rev-vdW-DF2 run on SmOBr [P4/nmm] finished: formation energy = -2.89 eV atom⁻¹; vs experiment: formation enthalpy -941.3 kJ/mol (with estimated heat capacities, at 298 K, by Knudsen effusion)